Calculations on tetragonal intermetallic Mg<sub>2</sub>ZrCu (No. 123) with EAM (force field) yield a bulk elastic modulus of 98 GPa.
With r²SCAN, we obtain for orthorhombic Mg<sub>5</sub>TeSe<sub>4</sub> (No. 71) (biaxially strained by +2% in the (100) plane, cell otherwise fixed) a hole effective mass m<sub>h</sub>* harmonically averaged over directions of 0.448 m₀, a ΔE vs. the undeformed cell of 7.830 meV per atom and a ⟨σ<sub>∥</sub>⟩ (tension positive) of 2.815 GPa.
With r2SCAN+rVV10, we obtain for CS2 (Cmce) a hole effective mass m<sub>h</sub>* harmonically averaged over directions of 1.640 m₀.
Calculations on SrAgSn (P-6m2) with HSE03 yield a V/N of 28 Å³ per atom.
Calculations on tetragonal NaIF (No. 139) with r²SCAN yield a formation energy per atom of -1.8 eV/atom.
With GGA-PBEsol, we obtain for chalcopyrite MgSiP<sub>2</sub> (-3% uniaxial deformation along [110]) a V/N of 21 Å³ per atom. When unstrained MgSiP2 (I-42d) is measured, the volume is 20.65 Å³/atom (diffraction).
Calculations on orthorhombic Ge<sub>3</sub>C (No. 44) with rev-vdW-DF2 yield a D(E) averaged from about 0.2 eV below to about 0.2 eV above E<sub>F</sub> of 0.090 states/eV per atom.
Calculations on Ti8SiGeC4S2 (Imm2) with r²SCAN yield a D(E) averaged from about 0.4 eV below to about 0.4 eV above E<sub>F</sub> of 0.365 states/eV per atom.
Calculations on CuAgAl2Te4 (P1) (+3% biaxial strain in the (001) plane) with SevenNet-0 (machine-learned potential) yield a V/N of 31 Å³ per atom.
Calculations on In5AlSb3As3 (P3m1) with GGA-PBEsol yield a modulus of rigidity (Hill average) of 23.60 GPa, an E<sub>Hill</sub> of 61.19 GPa, an elastic stiffness constant C<sub>11</sub> of 85.46 GPa, an elastic stiffness constant C<sub>12</sub> of 35.31 GPa, an elastic stiffness constant C<sub>13</sub> of 28.92 GPa and an elastic stiffness constant C<sub>33</sub> of 93.73 GPa.
Calculations on SrGeF (R-3m) with MGGAC yield a conduction-band effective mass of 0.14 m₀.
Calculations on tetragonal Pd<sub>4</sub>GeSi (No. 123) with r²SCAN yield a D<sub>calc</sub> of 9.149 g/cc, an average nearest-neighbor distance ⟨d<sub>NN</sub>⟩ of 2.474 Å, an a of 3.968 Å, a unit-cell parameter c of 6.067 Å and a mean bond length between the Pd site and its 4 nearest neighbours of 2.498 Å.